Simulation summary

Within r2SCAN, the (0001) surface of V2IrC in P63/mmc is found to have a specific surface energy of 2.7 J/m².
K3Mn2F7 in I4/mmm was studied in r²SCAN+U+rVV10, where its net magnetization equals 0.0 μ_B/atom.
AgCdGaTe3 in Cc was studied in r²SCAN+rVV10, where its mass per unit volume equals 5.88 g/cm3, its signed distance to the hull of all other phases (positive above) equals 15 meV/atom and its cohesion energy equals 2.85 eV per atom.
Within r2SCAN, RaSi4O9 in P321 is found to have a compression modulus of 121 GPa.
Within r²SCAN+rVV10, Bi2MgTiO6 in P21/c is found to have a volume per atom of 12 Å^3/atom.
Within r2SCAN, CeIr2B in I41/amd is found to have a volume per atom of 16 Å^3/atom.
Within r2SCAN, La2Ni3Zn in Fmmm is found to have a shear modulus μ of 11 GPa and a Young's modulus E of 31 GPa.
rock-salt YBi in Fm-3m was studied in r²SCAN+rVV10, Reuss's bound at 300 K, where its B_R (300 K, r2SCAN) equals 58.1 GPa.
Within r2SCAN, PrCuSn in P63mc is found to have a mass per unit volume of 7.53 g/cm3, a signed distance to the hull of all other phases (positive above) of -40 meV/atom and a Fermi-level density of states of 0.17 per eV per atom.
Within r²SCAN+U, CaBi6V4O20 in P-1 is found to have an enthalpy of formation of -2.1 eV per atom.
orthorhombic Y2Mo3O12 in Pbcn was studied in HSE06, where its calculated lowest direct bandgap equals 5.54 eV and its calculated band gap including spin-orbit coupling equals 5.47 eV. In experiments on Y2Mo3O12 (phase not stated), the optical gap is 4.1 eV (undoped, sol-gel sample, absorbs water, optical absorption).
Lu2Zr2O7 in C2/m was studied in an estimate of Ce³⁺'s light (PBEsol ΔSCF and a learned potential's force constants, scaled to measurement), where its estimated photon energy of 5d → 4f emission from trivalent cerium equals 3.12 eV.
Nb4MoC4 in I4/m was studied in r2SCAN, where its net magnetization equals 0.0 μ_B/atom.
Ag2HfTe3 in C2/m (carriers: electrons) was studied in HSE06 with spin-orbit coupling where it matters, at 300 K, where its HSE06 electron DOS mass equals 1.83 m₀.
Within B3LYP, Cu8Al7NbO16 in R-3m is found to have a largest atomic magnetic moment of 0.91 μ_B, a saturation magnetic polarisation J_s of 0.00 T and a ferromagnetic stabilization energy relative to the lowest competing magnetic order of -24 meV per magnetic atom.
GaSn2As in I-42d was studied in r²SCAN+rVV10, where its net magnetization equals 0.0 μ_B/atom.